We ran PBEsol on AgCa2MoO6 (No. 12) and found that its atomic volume is 12.8 Å^3/atom.
When MoSi4C5 (R3m) (-0.5% biaxial strain in the (0001) plane) is calculated with r2SCAN, the atomic volume is 10.7 Å^3/atom.
When HgSe3SnZn (No. 156) is calculated with PET-OMat-S (machine-learned potential), the heat of formation is -0.29 eV per atom.
We ran PET-OMat-S (machine-learned potential) on CdPbHg4Zn2Te8 (Cm) and found that its heat of formation is -0.25 eV per atom.
We ran PET-MAD-S 1.6 (machine-learned potential) on Ba4Mg3Zn (No. 123) (+1.2% biaxial strain in the (001) plane) and found that its strain energy Es is 0.993 meV per atom and its avg. in-plane stress (+ = tension) is 0.336 GPa.
When C22H4F8O2 (P-1) (at 4 GPa) is calculated with HISS, the theoretical band gap is 2.35 eV.
We ran revTPSS on CaO4U (No. 166) and found that its atomic volume is 12.8 Å^3/atom.
When Ti2GaAl3 (R-3m) is calculated with r2SCAN, the heat of formation is -0.41 eV per atom.
When La2NiO6V (No. 148) is calculated with r2SCAN (remark: not the ground state), the magnetic moment is 0.30 μB per atom.
We ran r2SCAN on FeCo (R-3m) (remark: doubtful: it relaxed to a cell whose proportions differ from the given one's by over 8%) and found that its atomic volume is 11.5 Å^3/atom. In experiments on FeCo (Pm-3m), the volume is 11.66 Å³/atom (diffraction).
We ran PBEsol+SOC on Cr2TaZrC4 (P2/m) (remark: not the ground state) and found that its theoretical band gap is 0.00 eV.
When Fe2InNb2 (No. 127) is calculated with PBEsol, the crystal density is 9.164 g/cm3, the average nearest-neighbor distance ⟨dNN⟩ is 2.589 Å, the lattice constant a is 7.066 Å, the c-axis length is 2.993 Å and the Nb-site bond length averaged over the 6 nearest neighbours is 2.562 Å.
We ran rVV10 on C10H6Br2CuI4N2 (P-1) and found that its magnetic moment is 0.04 μB per atom.
When PdSb3Ta2 (No. 115) (on the lattice of Hf2PdSb3) is calculated with PBEsol, the bulk modulus B is 100 GPa.
We ran mBEEF on CeIrAl4Sn2 (P4/mmm) and found that its heat of formation is -0.55 eV per atom.
When AlCuNi2 (No. 123) is calculated with r2SCAN, the C13 is 164.3 GPa, the C33 is 233.9 GPa, the C44 is 146.2 GPa, the Poisson's ratio (Hill) is 0.291, the polycrystalline longitudinal sound velocity is 6.318 km s⁻¹ and the S-wave velocity of the polycrystalline material is 3.428 km s⁻¹.
When γ′-AlNi3 (No. 221) (+0.8% uniaxial strain along [111]) is calculated with r2SCAN, the magnetic moment is 0.22 μB per atom. As measured, unstrained AlNi3 (L12, Pm-3m) has a saturation moment per atom of 0.0575 μB.
When S2SeTeZn4 (No. 156) (+2% uniaxial strain along [0001]) is calculated with GLLB-SC, the hole conductivity effective mass (directional harmonic mean) is 0.303 m₀.
When CoF6Tl (No. 148) is calculated with BEEF-vdW (remark: doubtful: the average over energy may be far from the value at the Fermi level itself, and can even change the other way), the density of states within about 0.2 eV of the Fermi energy is 0.599 states/eV per atom.
When As4B3Bi2Ga3 (No. 156) is calculated with PET-MAD-S 1.6 (machine-learned potential) (remark: without LO-TO splitting), the maximum zone-center phonon frequency (no LO-TO splitting) is 625 1/cm.
We ran LDA on BInLi2S4 (No. 39) (remark: doubtful: it includes the strain energy of another functional's geometry) and found that its energy relative to the I-4 ordering is 32.80 meV per atom.
When NpSn3 (No. 123) is calculated with LDA, the density of states within about 0.4 eV of the Fermi energy is 1.793 states/eV per atom and the highest spin magnetic moment among all atomic sites is 3.625 μB. When NpSn3 (AuCu3 type, Pm-3m) is measured, the ordered moment is 0.3 μB (for Np, Mössbauer resonance).
We ran HSE06 on tilasite (AsCaFMgO4) and found that its me* is 0.47 m₀.
We ran PBEsol on cubic perovskite HfO3Pb and found that its atomic volume is 14.0 Å^3/atom. As measured, HfO3Pb (Pbam) has a volume of 13.97 Å³/atom (diffraction).